First-principles data

At the PET-OMat-S (machine-learned potential) level, Nb5Mo3 (space group Pmm2) shows an average volume per atom of 17 A^3/atom.
At the PBEsol level, Na3In2GaO6 (space group C2/m) (on the lattice of Ag3In2GaO6) (remark: without LO-TO splitting) shows a highest-frequency Γ mode without LO–TO splitting of 601 cm⁻¹.
According to PBEsol, ZnTe (space group P6422) has an average volume per atom of 25 A^3/atom. Experiment gives ZnTe (F-43m) a volume of 28.22 Å³/atom (diffraction).
At the HSE06 level, YSn3As4 (space group Pm-3m) (remark: doubtful: it includes the strain energy of another functional's geometry) shows a ΔH_mix relative to SnAs (Fm-3m) and YAs (Fm-3m) of 75.39 meV/atom.
According to BEEF-vdW, HgBe5S3Se3 (space group P3m1) has an effective mass of electrons of 0.48 m_e.
According to r²SCAN, Al2B3P4Sb (space group R3m) has an effective mass of electrons of 0.35 m_e.
According to LDA, Cd5OS4 (space group I-4m2) has a ΔE_f of -0.8 eV/atom.
According to HSE06, YScZn4 (space group C2/m) has an average volume per atom of 19 A^3/atom.
According to PBEsol, PtCu2Al (space group P2/m) has a room-temperature resistivity of 9 μΩ cm.
At the vdW-DF-cx level, La2PdAgGe2 (space group P-6m2) shows a N(E) within ~0.2 eV of E_F of 0.633 states/eV per atom.
At the rigid-ion Morse (force field) level, Ba2SiGeO6 (space group P21) shows a G_VRH of 18.79 GPa, an aggregate Young's modulus Y (VRH) of 48.14 GPa, a Voigt-Reuss-Hill Poisson ratio ν_VRH of 0.281, a polycrystalline P-wave velocity of 3.667 km s⁻¹, a v_t (polycrystal) of 2.025 km s⁻¹ and a Debye temperature derived from elastic moduli of 260.8 K.
According to PBEsol, Cs2Li2SSe (space group P4mm) (remark: doubtful) has an in-plane (⊥ c) lattice thermal conductivity at 300 K of 1.628 W/m-K.
At the r²SCAN level, Mg3BN3 (space group P63/mmc) (at 8 GPa) shows an average volume per atom of 12 A^3/atom. In experiments on Mg3BN3 (P63/mmc) at ambient pressure, the volume is 12.46 Å³/atom (diffraction).
According to PBEsol, KLu2NbO6 (space group C2/m) has a total (electronic + ionic) dielectric constant of 18.
At the r²SCAN+D4 level, CdSiF6 (space group Fm-3m) (remark: without LO-TO splitting) shows a highest-frequency Γ mode without LO–TO splitting of 729 cm⁻¹.
At the vdW-DF level, YMnPb (space group P63/mmc) (remark: doubtful: it includes the strain energy of another functional's geometry) shows a ΔE_f of -0.1 eV/atom.